Computed values

Compound & Space group & System & Method & Remark & Theoretical smallest direct gap [eV] & measured \\
\hline
In5P2As3 & I-4m2 & (100) surface, 6.4 Å film & HISS & - & 1.756 & In5P2As3 (alloy, F-43m): band gap 0.79 eV (film, 77 K, photoluminescence) \\
K3Cl2I & P-3m1 & (11-20) surface, 9.2 Å film & N12-SX & - & 4.438 & - \\
Hf2N2O & P21/m & - & HISS & - & 3.390 & - \\
ScAlCl$_{6}$ & R3 & 2D sheet, 1 layer thick & hybrid DFT (HSE06) & - & 5.410 & - \\
Ag$_{2}$CdI$_{4}$ & I-42m & (101) surface plane, 5.7 Å thick film & HISS & - & 4.043 & - \\
Sr2ZrTiO6 & I4/m & (100) surface, 5.6 Å film & hybrid DFT (HSE06) & - & 5.085 & - \\
Pb2HgS3 & C2/m & - & hybrid DFT (HSE06) & - & 1.752 & - \\
RbNaSe & P4/nmm & (100) surface plane, 9.6 Å thick film & hybrid DFT (HSE06) & - & 2.580 & - \\
Ti$_{2}$SnPtSe$_{8}$ & C2/m & 2D sheet, 2L & HSE06+D3 & - & 1.195 & - \\
RbAuTe & P63/mmc & (11-20) surface, 9.4 Å film & HSE12s & - & 2.548 & - \\
CdZn$_{2}$SSe$_{2}$ & I-4m2 & (100) surface plane, 10.0 Å thick film & DFT-PBEsol & - & 1.507 & - \\
2H-CuAlO2 & P63/mmc & (10-10) surface, 4.9 Å film & PBEsol+U & - & 2.818 & - \\
SnTaNbO6 & Cm & (010) surface, 3.8 Å film & HSEsol & - & 4.128 & - \\
ScSb$_{3}$Se$_{4}$Te$_{2}$ & Cm & 2D sheet, 1 layer thick & r²SCAN+D3(BJ) & - & 1.316 & - \\
RuAsSe & P2$_{1}$/c & - & DFT (LDA) & - & 0.935 & - \\
Hf$_{3}$TiS$_{6}$Se$_{2}$ & Cm & 2D sheet, 1 layer thick & SCAN+rVV10 & - & 0.733 & - \\
Cs$_{2}$Li$_{3}$Br$_{5}$ & C2/m & - & SOGGA & - & 4.249 & - \\
PtSnSe & Pca2$_{1}$ & (100) surface plane, 6.3 Å thick film & optB88-vdW & doubtful: the gap is so narrow that the bands may be crossed or inverted & 0.357 & - \\
clinopyroxene CaZnGe2O6 & C2/c & (001) surface, 7.9 Å film & hybrid DFT (HSE06) & - & 4.502 & - \\
MgCd$_{2}$O$_{3}$ & Cc & (010) surface plane, 5.2 Å thick film & evGW0@r²SCAN & - & 3.845 & - \\
MgPbSSe & P-6m2 & (11-20) surface plane, 4.0 Å thick film & DFT-PBEsol & - & 2.039 & - \\
InAl4P5 & I-4 & (100) surface, 4.4 Å film & HISS & - & 1.702 & - \\
Na$_{4}$TlI$_{5}$ & Immm & (010) surface plane, 6.6 Å thick film & hybrid DFT (HSE06) & - & 4.563 & - \\
Sr4CaO5 & I4/m & (001) surface, 7.6 Å film & N12-SX & - & 3.318 & - \\
Bi$_{2}$Ge$_{2}$O$_{7}$ & C2/m & (110) surface plane, 5.7 Å thick film & hybrid DFT (HSE06) & - & 4.111 & - \\
InGaSeTe & P63mc & - & rVV10 & doubtful: the gap is so narrow that the bands may be crossed or inverted & 0.136 & - \\
CsInBr$_{3}$ & Fm-3m & (110) surface plane, 16.1 Å thick film & DFT-PBEsol & - & 0.777 & - \\
K$_{6}$AsBi & P-6m2 & - & hybrid DFT (HSE06) & - & 0.564 & - \\
Pb4Cd2S3Se3 & C2/m & (010) surface, 12.4 Å film & hybrid DFT (HSE06) & - & 1.899 & - \\
SrOs2O6 & P-31m & (10-11) surface, 3.4 Å film & hybrid DFT (HSE06) & - & 0.538 & - \\
In$_{7}$GaSe$_{5}$S$_{3}$ & Pm & 2D sheet, 2L & BEEF-vdW & - & 1.300 & - \\
monoclinic CsRbS4Sb2(100) slab & C2 & 15.8 Å thick layer & hybrid DFT (HSE06) & - & 2.687 & - \\